[revTPSS] tetragonal LaSnO2Br (I4mm): volume = 20.2 Å³ per atom
[CHGNet 0.3.0 (machine-learned potential)] tetragonal FeGaO4 (I4_1md), (001) in-plane biaxial strain of +1.6%: volume = 10.6 Å³ per atom
[DFT-LDA] cubic Cs2AgBiBr6 (Fm-3m): volume = 33.6 Å³ per atom
[DFT (PBEsol)] anti-CdCl2-type Cs2O: volume = 33.8 Å³ per atom [observed: volume 33.10 Å³/atom (diffraction)]
[DFT (r2SCAN)] monoclinic K4NaLiB2P4 (Cm), pressure: 1 GPa: volume = 24.8 Å³ per atom
[DFT (PBEsol)] monoclinic RbSc5Te8 (C2/m), uniaxial strain ε = -2% along [100]: volume = 30.1 Å³ per atom
[DFT (PBEsol)] monoclinic Ba2AcLaO4I2 (Pm), Amm2 ordered phase, 76% dissimilar pairs: volume = 25.9 Å³ per atom
[hybrid DFT (HSE06)] triclinic CdAuF5 (P-1), (001) in-plane biaxial strain of -2.25%: volume = 17.1 Å³ per atom
[DFT (r2SCAN)] ilmenite-type ZnGeO3 (R-3): volume = 9.9 Å³ per atom
[DFT (r2SCAN)] rhombohedral MgZnSe2 (R3m): volume = 24.5 Å³ per atom
[r²SCAN+D3(BJ)] monoclinic C8H4N2 (P2_1/c), pressure: 2 GPa: volume = 9.8 Å³ per atom [observed: C8H4N2 (P21/c) at ambient pressure: volume 11.77 Å³/atom (293 K, diffraction)]
[DFT (PBEsol)] monoclinic Sn3Si3C4Ge2 (Cm): volume = 16.4 Å³ per atom
[DFT-LDA] hexagonal CaRh3Ge2 (P6/mmm): volume = 16.3 Å³ per atom
[DFT (r2SCAN)] K2TaAlO6 (Fm-3m), -4.5% uniaxial strain along [001]: volume = 11.6 Å³ per atom
[PET-OMat-S (machine-learned potential)] tetragonal PbMoO4 (I4_1/a), pressure: 16 GPa: volume = 13.1 Å³ per atom [observed: PbMoO4 (I41/a) at ambient pressure: volume 14.88 Å³/atom (diffraction)]
[DFT (PBEsol)] orthorhombic HfGa2 (Cmcm): volume = 17.4 Å³ per atom [observed: HfGa2 (I41/amd): volume 17.36 Å³/atom (diffraction)]
[DFT (PBEsol)] rhombohedral Sc4As3 (R-3m), pressure: 4 GPa: volume = 19.6 Å³ per atom
[r²SCAN+D3(BJ)] C2Br6Se (P21/m), at 3 GPa: volume = 25.0 Å³ per atom
[DFT (r2SCAN)] BaNi3 (R-3m), -3% biaxial strain in the (0001) plane: volume = 18.3 Å³ per atom
[DFT (PBEsol)] rock-salt GaN: volume = 9.4 Å³ per atom [observed: GaN (P63mc): volume 11.52 Å³/atom (diffraction)]
[SG4] tetragonal NbRuCu (I4mm): volume = 14.3 Å³ per atom
[SevenNet-l3i5 (machine-learned potential)] orthorhombic Ti2N2S (Cmc2_1), uniaxial strain ε = +1% along [001]: volume = 18.4 Å³ per atom
[MACE-MPA-0+D3(BJ) (machine-learned potential)] rhombohedral K2O (R-3m): volume = 22.3 Å³ per atom [observed: K2O (Fm-3m): volume 22.22 Å³/atom (diffraction)]
[DFT (PBEsol)] triclinic Ta3NbO6 (P-1): volume = 13.5 Å³ per atom
[DFT (PBEsol)] Ni2Pd4Co3In3 (P3m1): volume = 14.2 Å³ per atom
[r²SCAN+rVV10] tetragonal TaCo2Al5 (I4/mmm), pressure: 6 GPa: volume = 13.0 Å³ per atom
[DFT-LDA] rhombohedral In3Al2N4Sb (R3m): volume = 16.2 Å³ per atom
[HISS] cubic ZrMnIrGe (F-43m): volume = 14.7 Å³ per atom
[DFT-LDA] CsMg4SbAs2 (P4/mmm): volume = 27.1 Å³ per atom
[hybrid DFT (HSE06)] Cs5AuO2Te (P4/mmm), -1.5% uniaxial strain along [001]: volume = 39.2 Å³ per atom
[DFT (PBEsol)] trigonal CaBiPO6 (P312): volume = 12.4 Å³ per atom
[DFT (PBEsol)] MgPt8 (I4/mmm): volume = 14.9 Å³ per atom